Calculated properties

Q: What does MACE-MPA-0 (machine-learned potential) give for LaYCu2Sb4 in P4mm (+2.4% uniaxial strain along [100])?
A: The volume per atom is 24.4 Å3/atom.

Task: estimate the PBE0 result for Pb3HfSn2O9 in Cmmm.
Answer: calculated smallest valence-to-conduction band gap at the same k-point 4.508 eV

Q: What does rVV10 give for MgSnO2 in No. 99?
A: The volume per atom is 18.1 Å3/atom.

Q: What does LAK give for TiVSi2 in R-3m?
A: The volume per atom is 15.7 Å3/atom.

Task: estimate the PBE result for SrCa4Ni17As8 in No. 38.
Answer: E_f -0.45 eV atom⁻¹

Task: estimate the HSE06 result for a freestanding sheet of HfS2 (biaxial in-plane strain ε = +0.75%).
Answer: electron affinity 4.84 eV

Task: estimate the PBEsol result for ScInAl2N4 in No. 156.
Answer: electron band mass 0.28 m_0

Task: estimate the PBEsol result for Sc2Ti2O7 in No. 12.
Answer: lattice parameter along the a axis 6.343 Å, cell length b 8.876 Å, lattice parameter c 5.164 Å, mass per unit volume 3.454 g/cm³, mean nearest-neighbor separation 1.871 Å and interaxial angle β in the conventional cell 100.2 °

Q: What does PBE+D3 give for a freestanding sheet of Al2BN3 (biaxial in-plane strain ε = -1%)?
A: The energy relative to the unstrained structure is 5.635 meV per atom and the average in-plane stress σ2D (+ tensile, − compressive) is -2.537 N/m.

Task: estimate the PET-MAD-S 1.6 (machine-learned potential) result for Bi4Si3O12 in No. 220 (uniaxially strained by +1.6% along [001]).
Answer: energy relative to the unstrained structure 1.419 meV per atom and applied uniaxial stress (σ > 0 for tension) 1.944 GPa

Q: What does PET-OMat-S (machine-learned potential) give for OsSb2 in No. 58 (uniaxially strained by +2% along [100])?
A: The volume per atom is 22.3 Å3/atom.
As measured, unstrained OsSb2 (Pnnm) has a volume of 21.26 Å³/atom (diffraction).

Q: What does PBEsol give for Sn6S5Se in No. 164?
A: The E_f is -0.46 eV atom⁻¹.

Task: estimate the AM05 result for CuRh2O4 in No. 227 (uniaxially strained by +1.5% along [110], zero transverse strain).
Answer: net magnetic moment μ 0.08 μ_B/atom

Task: estimate the LDA result for CoSe in No. 194 (uniaxially strained by -1.2% along [0001]).
Answer: calculated energy gap 0.00 eV

Task: estimate the r2SCAN result for MgHgS2 in No. 160 ((0001)-plane biaxial strain: -3%).
Answer: perpendicular strain ε⊥ along the (0001) normal 2.743 %

Q: What does PET-OMAD-S (machine-learned potential) give for HfTi2NbSi4 in Pmmm?
A: The Hill-averaged shear modulus GH is 37.07 GPa, the E_VRH is 102.1 GPa, the Poisson's ratio from the Hill-averaged bulk and shear moduli is 0.377, the longitudinal acoustic velocity (polycrystalline average) is 5.372 km/s, the polycrystalline transverse sound velocity is 2.386 km/s and the Debye temperature from elastic constants is 323.0 K.

Q: What does HSE06@PBE give for SrPbHf2O6 in No. 123?
A: The calculated energy gap is 4.60 eV.

Task: estimate the LDA result for KMnCO3F in P-6m2 (remark: not the ground state).
Answer: electron band mass 2.53 m_0

Q: What does PBEsol give for Ge2SeTe in No. 123 (under 1 GPa)?
A: The volume per atom is 23.2 Å3/atom.

Q: What does PBEsol give for HfVSe4 in No. 7 ((001)-plane biaxial strain: +0.75%)?
A: The longest Se–X distance (X = first-shell neighbor) is 2.861 Å and the perpendicular strain ε⊥ along the (001) normal is -0.716 %.

Q: What does HSE06@PBE give for SnGeSi14 in No. 111 (uniaxially strained by +4.5% along [001], zero transverse strain)?
A: The calculated smallest valence-to-conduction band gap at the same k-point is 0.787 eV.

Q: What does PET-OMat-S (machine-learned potential) give for Ca2CuGe in No. 38?
A: The B0 is 41 GPa.

Task: estimate the HSE06 result for a freestanding sheet of H2ZnO2 (biaxial in-plane strain ε = +1%).
Answer: calculated energy gap 3.93 eV

Q: What does MACE-MPA-0 (machine-learned potential) give for Zr2TiVSi4 in No. 25?
A: The E_f is -0.50 eV atom⁻¹.

Task: estimate the vdW-DF-cx result for ScNb2VB4 in No. 1 (remark: doubtful: it includes the strain energy of another functional's geometry).
Answer: energy per atom referenced to the Amm2 atomic arrangement -16.75 meV per atom

Q: What does PBE+D3(BJ) give for WTaS2Se2 in No. 156?
A: The E_f is -0.86 eV atom⁻¹.

Task: estimate the PBE0@PBE result for zinc-blende AlSb ((001)-plane biaxial strain: +1.6%, cell clamped out of plane).
Answer: calculated energy gap 2.28 eV
In the lab, unstrained AlSb (sphalerite, F-43m) shows a band gap of 1.6 eV (298 K).

Task: estimate the PBEsol result for Li2MnCoP2 in No. 115 ((001)-plane biaxial strain: -1%).
Answer: volume per atom 13.0 Å3/atom

Task: estimate the MACE-MPA-0+D3(BJ) (machine-learned potential) result for YSc2In2N5 in No. 166 (uniaxially strained by +2% along [1-100]).
Answer: volume per atom 12.5 Å3/atom

Q: What does PET-OMAD-S+D3(BJ) (machine-learned potential) give for In2Ga5P7 in No. 160?
A: The E_f is -0.29 eV atom⁻¹.

Task: estimate the PBE result for TiTaCSi in No. 160.
Answer: E_f -0.59 eV atom⁻¹

Task: estimate the PBE+U result for CdVO3 in No. 62.
Answer: net magnetic moment μ 0.20 μ_B/atom
Measurements on it find a net moment of 0.2 μB/atom (roughly, at 2 K, by SQUID magnetometry, on a polycrystal).